Computed values

| compound | symmetry | system | functional | remark | result | measured |
|---|---|---|---|---|---|---|
| ordered Mg0.5Zn0.5Se | R-3m | +2.25% shear strain between [11-20] and [0001] | r²SCAN | doubtful | mh* (harmonic average over directions) 0.543 m₀ | - |
| cubic K2SiF6 | - | - | GGA-PBE | doubtful | mh* (harmonic average over directions) 6.278 m₀ | - |
| α-Zr2N2S | - | +1% biaxial strain in the (0001) plane | GGA-PBE | - | mh* (harmonic average over directions) 0.426 m₀; ΔE vs. the undeformed cell 2.921 meV atom⁻¹; direction-averaged in-plane stress σip (positive for tension) 3.087 GPa | - |
| half-Heusler ScNiSb | - | - | LDA (VWN) | doubtful: the gap is so narrow that the bands may be inverted | mh* (harmonic average over directions) 0.355 m₀ | - |
| ordered Na0.75Li0.25H | Pm-3m | - | GGA-PBEsol | - | mh* (harmonic average over directions) 0.961 m₀; Hill-averaged shear modulus GH 23.50 GPa; VRH-averaged elastic modulus E 54.51 GPa; max. Γ phonon freq. (computed cell) 909.7 1/cm; Poisson's ratio (Hill) 0.160; polycrystalline longitudinal sound velocity 6.602 km s⁻¹ | - |
| cristobalite-type BPO4 | - | +1.5% biaxial strain in the (001) plane | optB86b-vdW | doubtful | mh* (harmonic average over directions) 2.843 m₀ | - |
| rock-salt CsH | Fm-3m | - | PBE+D4 | - | mh* (harmonic average over directions) 0.668 m₀ | - |
| w-BN | - | +2.25% shear strain between [11-20] and [0001] | GGA-PBEsol | - | mh* (harmonic average over directions) 0.686 m₀; ΔE vs. the undeformed cell 3.099 meV atom⁻¹; stress in shear 7.487 GPa | - |
| hexagonal La2O2S | P-3m1 | at 16 GPa | DFT-LDA | - | mh* (harmonic average over directions) 1.512 m₀ | - |
| cubic AlP | - | at 1 GPa | DFT-LDA | - | mh* (harmonic average over directions) 0.349 m₀ | - |
| ordered Li2Se0.25S0.75 | Pm-3m | - | GGA-PBEsol | - | mh* (harmonic average over directions) 0.656 m₀; Hill-averaged shear modulus GH 31.71 GPa; VRH-averaged elastic modulus E 75.31 GPa; max. Γ phonon freq. (computed cell) 507.0 1/cm; ΔH_mix relative to Li2S (Fm-3m) and Li2Se (Fm-3m) 5.031 meV atom⁻¹; Poisson's ratio (Hill) 0.188 | - |
| 3C-SiC | - | -1.6% uniaxial strain along [110] | GGA-PBEsol | - | mh* (harmonic average over directions) 0.504 m₀; Hill-averaged shear modulus GH 189.0 GPa; VRH-averaged elastic modulus E 445.8 GPa; ΔE vs. the undeformed cell 4.014 meV atom⁻¹; tension-positive uniaxial stress -7.636 GPa | unstrained SiC (3C, F-43m): hole mass 0.45 m_e; unstrained SiC (zinc blende (3C, beta), F-43m): shear modulus 192 GPa (quoted earlier experiment); unstrained SiC (β, F-43m): Young's modulus 400 GPa (ceramic) |
| GaBPSb | P3m1 | - | GGA-PBEsol | - | mh* (harmonic average over directions) 0.235 m₀; Hill-averaged shear modulus GH 65.49 GPa; VRH-averaged elastic modulus E 158.8 GPa; elastic constant C11 193.2 GPa; elastic constant C12 48.93 GPa | - |
| wurtzite CdS | P63mc | - | DFT-LDA | - | mh* (harmonic average over directions) 0.275 m₀ | hole mass 0.8 m_e (wurtzite) |
| ZrSiC2 | P3m1 | +2.4% uniaxial strain along [11-20] | GGA-PBE | - | mh* (harmonic average over directions) 0.302 m₀ | - |
| calcite CaCO3 | R-3c | - | DFT-LDA | - | mh* (harmonic average over directions) 2.314 m₀ | - |
| beta-HGaO2 | Pmn21 | - | GGA-PBEsol | doubtful | mh* (harmonic average over directions) 2.421 m₀ | - |
| 2H-SnS2 | P-3m1 | +1% biaxial strain in the (0001) plane | LDA (VWN) | - | mh* (harmonic average over directions) 0.396 m₀ | - |
| brucite MgH2O2 | P-3m1 | - | r2SCAN+D3(BJ) | - | mh* (harmonic average over directions) 1.326 m₀ | - |
| rock-salt LiCl | Fm-3m | - | WC | - | mh* (harmonic average over directions) 1.107 m₀ | - |
| Sr2ZnAs2 | I4/mmm | - | r²SCAN | - | mh* (harmonic average over directions) 0.389 m₀ | - |
| zinc blende BP | F-43m | at 4 GPa | GFN1-xTB (tight binding) | - | mh* (harmonic average over directions) 0.240 m₀ | - |
| B2AsSb | R3m | - | PBE+D3 | - | mh* (harmonic average over directions) 0.225 m₀ | - |
| nitratine (NaNO3) | - | at 7.5 GPa | DFT-LDA | doubtful | mh* (harmonic average over directions) 5.634 m₀ | - |